DFT results

Within HSE06, CsY3Cu2Te6 in C2/m, no. 12 is found to have a calculated lowest direct bandgap of 1.38 eV, a calculated electronic band gap Eg with SOC included of 0.93 eV, a theoretical density of 5.38 g/cm³ and an energy above the lowest-energy combination of other phases of 0 meV/atom. Within HSE06, ordered Mg0.25Cd0.25Zn0.5Te in I-4, no. 82 is found to have a calculated lowest direct bandgap of 2.25 eV and a calculated electronic band gap Eg with SOC included of 1.95 eV. Ag2CuAsO4 in P1, no. 1 was studied in HSE06, where its calculated lowest direct bandgap equals 1.67 eV and its calculated electronic band gap Eg with SOC included equals 1.05 eV. Cu2CdSnTeS3 in Cm, no. 8 was studied in HSE06, where its calculated lowest direct bandgap equals 0.84 eV and its calculated electronic band gap Eg with SOC included equals 0.81 eV. Pb3SnTe4 in Pm-3m, no. 221 was studied in HSE06, where its calculated lowest direct bandgap equals 0.36 eV and its calculated electronic band gap Eg with SOC included equals 0.00 eV. Within HSE06, Bi4O3(BO3)2 in P21/c, no. 14 is found to have a calculated lowest direct bandgap of 4.00 eV. In experiments on it, the band gap is 3.02 eV. trisilver arsenate in P-43n, no. 218 was studied in HSE06, where its calculated lowest direct bandgap equals 1.45 eV, its theoretical density equals 6.48 g/cm³ and its energy above the lowest-energy combination of other phases equals -90 meV/atom. In experiments on it, the optical gap is 1.55 eV (from a Tauc plot for direct transitions, at an unstated temperature, by diffuse reflectance, on a powder) and the density is 6.66 g/cm³ (298 K). Nd2(C4H4O4)2(C2O4)·2H2O in P-1 was studied in HSE06 (remark: 4f levels left out), where its calculated lowest direct bandgap equals 5.48 eV and its calculated electronic band gap Eg with SOC included equals 5.48 eV. low kalsilite (KAlSiO4) was studied in r2SCAN, where its calculated lowest direct bandgap equals 5.30 eV. Bi3SeCl7 in P3m1 was studied in HSE06, where its calculated lowest direct bandgap equals 3.56 eV and its calculated electronic band gap Eg with SOC included equals 2.42 eV. Ba2Sn3S8 in C2/m was studied in HSE06, where its calculated lowest direct bandgap equals 2.16 eV and its calculated electronic band gap Eg with SOC included equals 1.91 eV. Within HSE06, columbite calcium metaniobate is found to have a calculated lowest direct bandgap of 5.42 eV. Cu2ZnGeTe3S in Cm was studied in HSE06, where its calculated lowest direct bandgap equals 0.70 eV and its calculated electronic band gap Eg with SOC included equals 0.38 eV. Within HSE06, Sr3Ga2O6 in R-3, no. 148 is found to have a calculated lowest direct bandgap of 4.47 eV, a calculated electronic band gap Eg with SOC included of 4.45 eV, a theoretical density of 4.63 g/cm³ and an energy above the lowest-energy combination of other phases of 45 meV/atom. Within HSE06, tetradymite-type Bi2Te2Se in R-3m, no. 166 is found to have a calculated lowest direct bandgap of 0.76 eV and a calculated electronic band gap Eg with SOC included of 0.19 eV. When it is measured, the band gap is 0.3 eV (n-type) and the band gap is 0.3 eV. AsTeS2 in P1, no. 1 was studied in HSE06, where its calculated lowest direct bandgap equals 0.57 eV and its calculated electronic band gap Eg with SOC included equals 0.55 eV. BaAu2SiSe4 in C2221, no. 20 was studied in r2SCANh, where its calculated lowest direct bandgap equals 2.22 eV, its calculated electronic band gap Eg with SOC included equals 1.78 eV, its theoretical density equals 6.60 g/cm³ and its energy above the lowest-energy combination of other phases equals -5 meV/atom. Within HSE06, RuSb3O7 in C2, no. 5 is found to have a calculated lowest direct bandgap of 0.85 eV and a calculated electronic band gap Eg with SOC included of 0.61 eV. Within r2SCANh, Bi3InTa4O16 in P2, no. 3 is found to have a calculated lowest direct bandgap of 4.15 eV, a theoretical density of 8.91 g/cm³ and an energy above the lowest-energy combination of other phases of 55 meV/atom. Cu2CdSnSe3S in Cm, no. 8 was studied in HSE06, where its calculated lowest direct bandgap equals 0.76 eV. wolframite-type scandium orthotantalate was studied in HSE06, where its calculated lowest direct bandgap equals 5.83 eV, its calculated electronic band gap Eg with SOC included equals 5.82 eV, its theoretical density equals 6.91 g/cm³ and its energy above the lowest-energy combination of other phases equals -68 meV/atom. Within HSE06, Ba3Sc4O9 in R-3m, no. 166 is found to have a calculated lowest direct bandgap of 5.24 eV. Within HSE06, Lu2V2O7 in C2/m is found to have a calculated lowest direct bandgap of 1.41 eV. Ca2MgO3 in P-3m1, no. 164 was studied in HSE06, where its calculated lowest direct bandgap equals 6.01 eV.